First-principles data

Task: estimate the PW91 result for a (110) thin film of GaP (thickness ≈ 12 Å, As substituted for the outermost P).
Answer: ionization potential 4.97 eV

Q: What does MACE-MPA-0 (machine-learned potential) give for a neutral missing Ta atom (site 1 of 2) in LiAgTa2O6 (space group R3) (40 atoms per supercell, pure elements as reference)?
A: The defect formation energy is 12.99 eV.

Task: estimate the SevenNet-0 (machine-learned potential) result for Ru (space group Cmcm).
Answer: V/N 13.9 Å³/atom
In experiments on Ru (P63/mmc), the volume is 13.55 Å³/atom (diffraction).

Q: What does GGA-PBE give for a sheet of Ta3CrTe3Se5?
A: The electronic density of states near the Fermi level (within about 0.4 eV) is 0.354 states/eV per atom, the DOS spin polarization near EF is 14.01 % and the maximum spin magnetic moment on a single atom is 2.227 Bohr magnetons.

Q: What does SCC-DFTB (tight binding) give for hcp Ag?
A: The electronic density of states near the Fermi level (within about 0.2 eV) is 0.354 states/eV per atom and the Fermi-surface average of vF is 11.10 10⁵ m/s.

Q: What does GGA-PBEsol give for InGa4P5 (space group R3m)?
A: The incompressibility is 80 GPa.

Task: estimate the GGA-PBEsol result for In substituting for Zn in CuZn (space group R-3m) (1 in 16).
Answer: electronic density of states near the Fermi level (within about 0.4 eV) 0.265 states/eV per atom

Task: estimate the HSE06@PBE result for Al5PAs4 (space group I-4).
Answer: calculated Eg^dir 2.562 eV

Q: What does HSE03 give for a (11-20)-oriented ScInO3 surface (space group R3c) (film 5.4 angstroms in thickness)?
A: The calculated energy band gap is 3.16 eV.

Q: What does PBE+D3(BJ) give for CdZnCl4 (space group C2/m)?
A: The G_Hill is 11.21 GPa and the E_VRH is 28.98 GPa.

Task: estimate the GGA-PBEsol result for a (110)-oriented Sb4Se3Te3 surface (space group P-1) (film 7.0 angstroms in thickness).
Answer: surface energy per unit area 0.29 J/m2

Q: What does SevenNet-l3i5 (machine-learned potential) give for CdInAlO4 (space group R3m)?
A: The incompressibility is 151 GPa.